Calculations on TiS2 (space group P-3m1, trigonal) with DFT (LDA) yield an average volume per atom of 17.3 A^3/atom. Experimentally, it has a volume of 18.96 Å³/atom (diffraction).

With DFT (r2SCAN), we obtain for ScTiBe2Ge2 (space group P63/mmc) an average volume per atom of 14.4 A^3/atom.

Calculations on Ti2TaRu3 (space group P-3m1, trigonal) with DFT (PBEsol) yield an average volume per atom of 14.6 A^3/atom.

Calculations on HfZrS (space group P-3m1, trigonal) with DFT (r2SCAN) yield an average volume per atom of 19.6 A^3/atom.

Calculations on CoF2 (space group P42/mnm, tetragonal) with r2SCAN+U yield an average volume per atom of 11.7 A^3/atom. In experiments on it, the volume is 11.68 Å³/atom (diffraction).

Calculations on LiTiIn2 (space group Cmmm, orthorhombic) with DFT (r2SCAN) yield an average volume per atom of 19.2 A^3/atom.

With DFT (r2SCAN), we obtain for K2BaMo2O8 (space group R-3m) an average volume per atom of 17.1 A^3/atom.

Calculations on AgHgSBr (space group Pmma) with r2SCAN+rVV10 yield an average volume per atom of 26.1 A^3/atom. Experiment gives it a volume of 26.49 Å³/atom (diffraction).